First-principles data

NiSiO3 (space group C2/c) by r2SCAN => cell volume per atom 10.7 Å³/atom
Pd2Se (space group Pnma) by r2SCAN => bulk modulus 110 GPa
bismuth copper sulfide BiCuS (space group Pnma) by r²SCAN+rVV10 => bulk modulus 55 GPa
Y2AlTe (space group Cmcm), neutral Al vacancy, Al-rich by r2SCAN => E_form 2.46 eV
copper zinc aluminum sulfide CuZn2AlS4 (space group I-42m) by r2SCAN => calculated energy band gap 2.20 eV
2H-CSi, Ag replacing Si (Ag(Si)) by the study of a defect (r²SCAN, against HSE06's band edges) => E_form (mid-gap Fermi level, growth conditions favoring the defect) 6.29 eV
CaZn2In (space group Pmma) by r2SCAN => formation energy -0.37 eV/atom
AlC3V4 MAX phase (space group P6_3/mmc) by r2SCAN => magnetic moment per atom 0.00 μB per atom
CaIrO3-type Al2O3 (space group Cmcm) by r²SCAN+rVV10 => formation energy -3.08 eV/atom [experiment: Al2O3 (phase not stated): formation enthalpy -400 kcal/mol, or -3.47 eV/atom (thermodynamic measurements)]
BaAg2BiSb (space group P4/nmm) by r²SCAN+rVV10 => cell volume per atom 27.7 Å³/atom
rubidium bismuth niobium oxide RbBi5Nb4O18 (space group Cm) by r²SCAN+rVV10 => magnetic moment per atom 0.00 μB per atom
Ru2Ir3 (space group C2/c), (010) surface by r2SCAN => work function 5.20 eV
Y3AgN (space group Pnma) by r2SCAN => calculated energy band gap 0.00 eV
Cd2MgSSe2 (space group Cmc2_1) by HSEsol => magnetic moment per atom 0.00 μB per atom
Y-Rh-Ga compound Y2Rh2Ga (space group Immm) by r2SCAN => bulk modulus 114 GPa
sodium magnesium bromide Na2MgBr4 (space group I4/mmm) by r²SCAN+rVV10 => density 3.20 g/cm3, decomposition energy (negative if stable) 148 meV/atom, energy of cohesion 3.04 eV/atom
manganese iron zinc nitride Mn6FeZnN2 (space group P4/mmm) by r2SCAN => bulk modulus 137 GPa
TiW2Re (space group Immm), (015) surface by r2SCAN => surface energy 3.62 J/m^2
Ca2Ge3O8 (space group C2/m) by PBEsol => density 4.67 g/cm3, decomposition energy (negative if stable) 1 meV/atom
alpha-N4Si3 by HSE06 => cell volume per atom 10.4 Å³/atom [experiment: volume 10.49 Å³/atom (diffraction)]
Bi7SnRu16O48 (space group Cm) by HSE06 => calculated energy band gap 0.74 eV
Ba-Pd-Zn compound BaPd2Zn2 (space group I4/mmm) by r2SCAN => magnetic moment per atom 0.00 μB per atom
bismuth oxide Bi4O7 (space group P-1) by the study of doping limits (r²SCAN, against HSE06's band edges) => p-type dopability limit above the valence band edge 0.61 eV
potassium magnesium tin sulfide K2MgSnS4 (space group I-4) by r²SCAN+rVV10 => formation energy -1.24 eV/atom